Computed values

gallium monosulfide (Pnnm, orthorhombic), substitutional selenium impurity at the sulfur site, 1 out of 16 | HSE06 hybrid DFT | calculated largest energy gap near the Fermi level: 2.613 eV | calculated HOMO-LUMO gap: 2.613 eV; vs lab value: undoped GaS (phase not stated): band gap 2.5 eV (indirect, bulk)
Cd4BeTe5 (Imm2, orthorhombic), neutral vacant tellurium site (next to 2 Be and 2 Cd), 30-site supercell | r2SCAN+rVV10 | calculated largest energy gap near the Fermi level: 1.623 eV | calculated HOMO-LUMO gap: 1.623 eV
BiTlLiCs (R3m, rhombohedral), substitutional tin impurity at the bismuth site, 1 out of 8 | HSE06 hybrid DFT | calculated largest energy gap near the Fermi level: 0.512 eV | calculated HOMO-LUMO gap: 0.000 eV
orthorhombic lanthanum scandium oxide | B3LYP | calculated largest energy gap near the Fermi level: 6.141 eV | calculated HOMO-LUMO gap: 6.141 eV; vs lab value: band gap 6.0 eV (onset of optical conductivity)
ZrBi2SrO6 (R3, rhombohedral), neutral vacant zirconium site, 40-site supercell | r2SCAN+D3(BJ) (remark: doubtful) | calculated largest energy gap near the Fermi level: 1.470 eV
sphalerite (zinc monosulfide), substitutional tantalum impurity at the zinc site, 1 out of 27 | CAM-B3LYP (remark: doubtful: the k-mesh, or the interpolation on it, may be too coarse) | calculated largest energy gap near the Fermi level: 2.668 eV | total magnetic moment per cell: 3 μ_B | highest spin magnetic moment among all atomic sites: 1.332 μ_B; vs lab value: undoped ZnS (zincblende, F-43m): band gap 3.66 eV (300 K)
Al2Ru (Fddd, orthorhombic), substitutional bismuth impurity at the aluminum site, 1 out of 16 | HSE06 hybrid DFT | calculated largest energy gap near the Fermi level: 0.519 eV | calculated HOMO-LUMO gap: 0.000 eV; vs lab value: undoped Al2Ru (Fddd): band gap 0.3 eV (polycrystal, 95% dense, Arrhenius fit of resistivity above 500 K)
Ga2SiTe (I-42d, tetragonal), neutral vacant gallium site, 64-site supercell | HSE06 hybrid DFT | calculated largest energy gap near the Fermi level: 0.789 eV | calculated HOMO-LUMO gap: 0.000 eV
hafnium triselenide (P21/m, monoclinic) | vdW-DF-cx | calculated largest energy gap near the Fermi level: 0.272 eV | calculated HOMO-LUMO gap: 0.272 eV; vs lab value: band gap 1.02 eV
caesium nickel fluoride (R3m, rhombohedral), substitutional manganese impurity at the nickel site (site 1 of 2), 1 out of 6 | HSE06 hybrid DFT | calculated largest energy gap near the Fermi level: 4.705 eV | calculated HOMO-LUMO gap: 4.705 eV | total magnetic moment per cell: 7 μ_B | highest spin magnetic moment among all atomic sites: 4.432 μ_B
Cu2ZnSiS4 (Pmn21), Ga substituting for Cu, 25% Ga | HSE06 hybrid DFT | calculated largest energy gap near the Fermi level: 2.080 eV | calculated HOMO-LUMO gap: 2.080 eV; vs lab value: undoped Cu2ZnSiS4 (orthorhombic, wurtzite-derived, Pmn21): band gap 3.04 eV
M-type LuTaO4 (C2/c), Te substituting for Ta, 1 in 4 | DFT (PBEsol) (remark: doubtful) | calculated largest energy gap near the Fermi level: 2.004 eV